DFT results

1. TiSnS₃Se (space group P3m1), Bi atom occupying a Se lattice site (Bi_{Se}), 1 in 4: r2SCAN+D3(BJ) substitution energy E_sub 1.97 eV
2. chalcopyrite lithium selenogallate: MACE-MPA-0 (machine-learned potential) volume 24.2 Å³ per atom; vs expt.: LiGaSe2 (Pna21): volume 22.98 Å³/atom (diffraction)
3. ordered Ge₁.₅Sn₀.₅SiN₄ (space group Pm): PBEsol G_VRH 64.72 GPa, modulus of elasticity (Hill average) 173.7 GPa, largest normal-mode wavenumber at the simulation cell's Brillouin-zone center 974.7 1/cm
4. NiTi₂ (space group Fm3̄m), neutral Ti-on-Ni antisite (Ti_{Ni}), 24-atom cell, Ni-rich: PET-OMat-S (machine-learned potential) energy of formation 2.64 eV